Simulation summary

- Ge4TeF6 (space group No. 146): rev-vdW-DF2 volume 19.6 Å³ per atom
- Mg2Hg3S5 (space group No. 119): DFT (PBEsol) volume 24.2 Å³ per atom
- KCdN3O6 (space group No. 146): DFT (PBEsol) volume 13.7 Å³ per atom [measured: volume 13.80 Å³/atom (diffraction)]
- Na4MgSi2Se6 (space group C2), -2% uniaxial strain along [100]: DFT (PBEsol) volume 23.0 Å³ per atom
- beta-MoB, uniaxial [010] strain of +1.6%: r2SCAN meta-GGA volume 10.4 Å³ per atom [measured: unstrained MoB (I41/amd): volume 10.23 Å³/atom (diffraction)]
- Mo3CoNi2Si3 (space group No. 156): MACE-MPA-0 (machine-learned potential) volume 14.4 Å³ per atom
- Zr2TiWN4 (space group C2/m), -1.5% biaxial strain in the (100) plane: DFT (PBEsol) volume 10.5 Å³ per atom
- HfZr4N5 (space group No. 139), -1.2% biaxial strain parallel to (001): DFT-LDA volume 11.3 Å³ per atom